Simulation summary

CsHf8N10 in P21/m
functional: r²SCAN+rVV10
Wulff shape elongation: 1.07
Wulff shape flatness: 4.16
proportion of the equilibrium particle surface occupied by the dominant facet type: 67 %
mean specific surface energy of the Wulff polyhedron: 0.91 J/m2
energy of formation of a 5 nm nanocrystal: -1.685 eV per atom
degree of sphericity of the equilibrium crystal habit: 0.64

MnO(SeO4) in C2/c
functional: r²SCAN+U+rVV10
formation energy from the elements: -1.05 eV per atom

LaIn5(BO3)6 in P-3
functional: r²SCAN
B_0: 164 GPa

Cs4ZnSe3(001) surface in P21/m
functional: r²SCAN+rVV10
surface formation energy: 0.18 J/m2

NbWC in P4/nmm
functional: r²SCAN
shear elastic modulus: 157 GPa
Young's modulus E: 399 GPa

M'-YTaO4(010) surface, against: SiC
functional: band alignment (HSE06, as a correction to r²SCAN)
HSE06 conduction band offset relative to cubic SiC: 1.35 eV
HSE06 hole injection barrier from cubic SiC: 2.11 eV
minimum band offset relative to cubic SiC at the most stable surface (HSE06): 1.35 eV

NdCoSi in P4/nmm
functional: r²SCAN+rVV10
B_0: 75 GPa

CdAl4As4S in R3m
functional: r²SCAN
cell volume per atom: 23.2 Å³/atom

LaBi2O4I in P4/mmm
functional: r²SCAN
r2SCAN electronic dielectric constant: 6.14

γ-P3N5 in Imm2, interstitial H
functional: the study of a defect in DD-RSH-CAM (with r²SCAN+rVV10's lattice and size correction)
interstitial H donor level below the CBM (DD-RSH-CAM): 2.13 eV
DD-RSH-CAM acceptor ionisation energy of the defect, measured from the valence band edge: 2.93 eV
DD-RSH-CAM energy separation between the deepest defect level and the nearer of the VBM and CBM: 2.13 eV
DD-RSH-CAM defect formation energy of the +1 hydrogen interstitial at the valence band edge (relative to gaseous H2): -1.02 eV

TlGdW2O8 in I-4
functional: r²SCAN
cell volume per atom: 14.6 Å³/atom

La12IrNb3O28 in Pm
functional: HSE06
cell volume per atom: 15.0 Å³/atom

ThFe3Hg2 in P6/mmm
functional: r²SCAN
shear elastic modulus: 35 GPa
Young's modulus E: 95 GPa

NdYAl2O6 in P21/m
functional: HSE06
remark: 4f levels left out
calculated minimum direct band gap: 6.43 eV

Pd3Si in Pnma
functional: PBEsol
net magnetic moment μ: 0.00 μB per atom

MgTa2N4 in Cmcm
functional: HSE06
calculated band gap: 1.29 eV

WFeAl2Si2 in Pmma
functional: r²SCAN
B_0: 184 GPa

TaW2 in I4/mmm
functional: PBEsol
B_0: 286 GPa

C-type Tm2O3
functional: r²SCAN
cell volume per atom: 14.0 Å³/atom
measured: volume = 14.43 Å³/atom (diffraction)

GdAg9Au17 in Imm2
functional: r²SCAN
remark: the magnetic order is undecided
net magnetic moment μ: 0.00 μB per atom

Li15MnO7N in Pm
functional: r²SCAN
remark: without LO-TO splitting
highest-frequency Γ mode without LO–TO splitting: 697 cm⁻¹

Zr5Pb3O in P63/mcm
functional: PBEsol
cell volume per atom: 20.0 Å³/atom

VNF in P4/mmm
functional: r²SCAN
net magnetic moment μ: 0.28 μB per atom

NiPt in P3m1
functional: r²SCAN
B_0: 226 GPa